Calculated properties

perovskite KCoF3 (space group Pm-3m) by rVV10 => computed band gap 0.79 eV
RbPb<sub>2</sub>Br<sub>5</sub> (space group No. 140) by DFT (r2SCAN) => computed band gap 3.41 eV [lab value: optical gap 3.36 eV (tetragonal (NH4)Pb2Br5 type, powder, 300 K, diffuse reflectance UV-Vis)]
gamma-bismuth tungstate, with r2SCAN cell and atomic positions by DD-RSH-CAM with spin-orbit coupling => computed band gap 3.89 eV
half-Heusler TiCoSb (space group F-43m) by B3LYP => computed band gap 1.85 eV